Simulation summary

| Crystal | Space group | Case | Theory | Remark | Result | experiment |
|---|---|---|---|---|---|---|
| lithium metaaluminate | No. 227 | - | r2SCAN meta-GGA | - | high-frequency dielectric constant ε$_∞$ (r2SCAN) 2.94 | - |
| Y$_{11}$Al$_{23}$Ge$_2$N$_{36}$ | No. 1 | - | r²SCANh | - | magnetic moment per atom 0.0 Bohr magnetons per atom | - |
| Dy$_2$ZnGa$_2$O$_7$ | No. 58 | - | r2SCAN meta-GGA | 4f moments left out | magnetic moment per atom 0.0 Bohr magnetons per atom | - |
| Li6MnO4 | P42/nmc | - | r²SCAN+U | - | computed smallest direct gap 3.26 eV | - |
| Cs$_2$WO(O$_2$)F$_4$ | No. 2 | - | r²SCAN+rVV10 | - | bulk modulus B 28 GPa | - |
| cubic K$_2$Sn$_2$O$_3$ | - | - | r2SCAN meta-GGA | - | crystallographic density D$_x$ 4.13 g cm⁻³; energy relative to competing phases -54 meV/atom; cohesive energy (E$_{coh}$) 3.96 eV/atom | K2Sn2O3 (rhombohedral, R-3m): density = 3.98 g/cm³ |
| NiCu2In4Sn2 | P-3m1 | - | DFT (PBEsol) | - | bulk modulus B 77 GPa | - |
| La4FeIr5 | C2/m | - | r2SCAN meta-GGA | - | crystallographic density D$_x$ 12.01 g cm⁻³; energy relative to competing phases 40 meV/atom; cohesive energy (E$_{coh}$) 6.27 eV/atom; total density of states (TDOS) at E$_F$ 0.61 per eV per atom | - |
| lanthanum(III) tungstate | No. 15 | - | r2SCAN meta-GGA | - | bulk modulus B 62 GPa | bulk modulus = 63.4 GPa (powder, diamond-anvil-cell XRD to 6 GPa) |
| Cs$_2$MgH$_4$ | No. 139 | - | r²SCAN+rVV10 | - | magnetic moment per atom 0.0 Bohr magnetons per atom | - |
| La$_3$Ti$_{20}$N$_{30}$ | No. 10 | interstitial hydrogen | r2SCAN meta-GGA | - | E$_{bind}$ (single H interstitial) 1.94 eV; lattice volume expansion due to a single hydrogen interstitial -0.6 Å^3; M$_{tot}$(host cell + one H atom) − M$_{tot}$(host cell) 0.00 Bohr magnetons | - |
| portlandite (hydrated lime) | - | - | r²SCAN+rVV10 | - | V/N 10 Å3/atom | volume = 10.96 Å³/atom (diffraction) |
| SrNb3O6 | P63/mcm | - | r2SCAN meta-GGA | - | G 77 GPa; Young's modulus (Y) 193 GPa | - |
| distorted antiperovskite Ca$_3$AsN | - | - | HSE06 hybrid DFT | - | computed energy gap 1.7 eV | - |
| Re2MnB6 | Cmcm | dilute Cu solute | r2SCAN meta-GGA | - | ΔH$_{sol}$(Cu) 1.86 eV; enthalpy of solution of Cu at saturation 1.86 eV; lattice volume change per dissolved copper atom 2.7 Å^3; ΔH$_{sol}$(saturation) − ΔH$_{sol}$(elemental reference) 0.00 eV | - |
| Ti$_3$InB | No. 221 | - | r2SCAN meta-GGA | - | maximum on-site magnetic moment 0.20 Bohr magnetons; saturation magnetization 0.00 T; absolute value of the spin polarization at E$_F$ 0.00 %; FM stabilisation energy against the most favourable competing order -7 meV per magnetic atom | - |
| Mg3BeS4 | Pmn21 | - | HSE06 hybrid DFT | - | V/N 20 Å3/atom | - |
| Li$_6$Ba$_8$Mg$_2$NF$_{23}$ | No. 71 | - | r2SCAN meta-GGA | - | magnetic moment per atom 0.0 Bohr magnetons per atom | - |
| MgSiTeO$_6$ | No. 149 | - | NEVPT2 | - | Ni²⁺ ³A_2 → ³T_2 transition energy 0.75 eV; Ni²⁺ ³A_2 → ³T_1(F) transition energy 1.28 eV; Ni²⁺ ³T_1(P) band position 3.00 eV | - |
| SrPbIn2Ge8N14 | P3 | (11-20) surface | r2SCAN meta-GGA | - | E$_{surf}$ 1.6 J m⁻² | - |
| HfTaN$_3$ | No. 161 | - | r2SCAN meta-GGA | - | ΔH$_f$ -1.5 eV/atom | - |
| Ca$_3$MgTe$_4$ | No. 221 | - | r2SCAN meta-GGA | - | magnetic moment per atom 0.0 Bohr magnetons per atom | - |
| ordered Ta$_{1.25}$Nb$_{0.75}$C | No. 11 | - | r2SCAN meta-GGA | - | G 143 GPa; Young's modulus (Y) 363 GPa | - |
| NaNi$_2$SnTe$_2$ | No. 194 | - | r2SCAN meta-GGA | - | G 26 GPa; Young's modulus (Y) 68 GPa | - |
| SrLa$_6$ThZr$_6$N$_{14}$ | No. 148 | - | r2SCAN meta-GGA | - | magnetic moment per atom 0.0 Bohr magnetons per atom | - |
| DyCo2Ga | Pmma | - | a learned potential, on a structure that the potential relaxed and DFT didn't | - | MLIP-relaxed volume (no DFT relaxation) 16.02 Å3/atom; ΔE$_f$ with both energy and relaxation from an ML potential instead of DFT -0.402 eV/atom; ML-potential decomposition energy (negative if stable, structure relaxed by the potential and not by DFT) 21 meV/atom | - |
| GaAlTe2 | P63mc | - | r²SCAN+rVV10 | - | V/N 31 Å3/atom | - |
| Ti$_9$C$_6$Bi$_2$ | No. 162 | - | r2SCAN meta-GGA | - | G 60 GPa; Young's modulus (Y) 157 GPa | - |
| (121)-oriented CoAl$_3$ surface | No. 62 | no spin | r2SCAN meta-GGA | perhaps lowered by a distortion | E$_{surf}$ 1.7 J m⁻² | - |
| CuNbMo$_2$Se$_6$ | No. 6 | - | r²SCAN+rVV10 | - | bulk modulus B 72 GPa | - |
| (11-23)-oriented Ti$_9$C$_4$O$_2$ surface | No. 165 | - | r2SCAN meta-GGA | - | work function Φ 4.0 eV | - |
| HP-divanadyl pyrophosphate | - | - | r²SCAN+U | - | V/N 11 Å3/atom | (VO)2P2O7 (Pca21): volume = 11.83 Å³/atom (diffraction) |